Calculated properties

monoclinic phosphorus pentaselenide (space group P2₁/c), cell and ions relaxed in r2SCAN+rVV10
functional: an optimally tuned hybrid with spin-orbit coupling
computed minimum direct band gap: 2.40 eV

Tm2ZnS4 (space group Pnma)
functional: HSE06+D3
remark: 4f levels left out
computed minimum direct band gap: 3.29 eV
experimental value: band gap = 3.6 eV (olivine type)

trigonal iron(II) iodide (space group P3̄m1), structure optimized with r2SCAN+rVV10+U
functional: mBJ
computed minimum direct band gap: 1.27 eV

rhombohedral CsGeBr3 (space group R3m), on the r2SCAN+rVV10 structure
functional: PBE0
computed minimum direct band gap: 2.11 eV

monoclinic cesium dihydrogen phosphate (space group P2₁/m)
functional: DFT-HSE06
computed minimum direct band gap: 7.01 eV

orthorhombic CsYHgSe₃ (space group Cmcm), cell and ions relaxed in r2SCAN+rVV10
functional: DD-RSH-CAM with spin-orbit coupling
computed minimum direct band gap: 2.85 eV
experimental value: band gap = 2.54 eV (orthorhombic, single crystal, (001) face, measured on (001) crystal face)

M'-type yttrium tantalate, at the r²SCAN equilibrium geometry
functional: HSE06 with spin-orbit coupling
computed minimum direct band gap: 6.11 eV
experimental value: YTaO4 (C2/c): optical gap = 5.0 eV (single crystal, absorption edge from Tauc plots of polarized transmittance)

indium antimonide
functional: r2SCAN+D4
computed minimum direct band gap: 0.09 eV
experimental value: band gap = 0.17 eV (298 K, direct)

monoclinic neodymium dititanate (space group P2₁)
functional: HSEsol
remark: 4f levels left out
computed minimum direct band gap: 4.56 eV

fluorite-type barium fluoride
functional: r2SCAN0
computed minimum direct band gap: 10.02 eV
experimental value: smallest direct gap = 11.0 eV (far-UV reflectance)

gamma-germanium nitride
functional: LAK
computed minimum direct band gap: 2.78 eV

orthorhombic cadmium orthosilicate (space group Fddd)
functional: r2SCAN0
computed minimum direct band gap: 4.51 eV